Computed values

TaSb4 (C2/c, monoclinic) by HISS -> cell volume per atom 27.4 Å^3/atom
P2S3 (Pmn2_1, orthorhombic) by rVV10 -> cell volume per atom 25.0 Å^3/atom
Ga2S2Te (I4_1md, tetragonal), [100] axis strained uniaxially by -3% by WC -> cell volume per atom 24.9 Å^3/atom
ScOBr (Pmmn, orthorhombic) by r2SCAN+D3(BJ)-ATM -> cell volume per atom 20.3 Å^3/atom [measured: volume 20.36 Å³/atom (293 K, diffraction)]
TiGaSb (P4/nmm, tetragonal) by PET-OMat-S (machine-learned potential) -> cell volume per atom 19.4 Å^3/atom
ZnCd4S4Te (I-4) by DFT (PBEsol) -> cell volume per atom 25.0 Å^3/atom
ordered Mg2Sn0.5Ge0.5O4 (F-43m, cubic) by MACE-MPA-0 (machine-learned potential) -> cell volume per atom 11.1 Å^3/atom
ordered Ta0.75Nb0.25Se2 (R-3m, rhombohedral) by rVV10 -> cell volume per atom 23.2 Å^3/atom
La3Zn2Ga (P4/mmm), -0.75% biaxial strain in the (100) plane by hybrid DFT (HSE06) -> cell volume per atom 26.8 Å^3/atom
MgLaAuP2 (P3m1, trigonal) by PET-OMAD-S (machine-learned potential) -> cell volume per atom 21.0 Å^3/atom
LaMgAsO (P4/nmm) by hybrid DFT (HSE06) -> cell volume per atom 20.4 Å^3/atom
half-Heusler LiAlSn by revTPSS -> cell volume per atom 22.0 Å^3/atom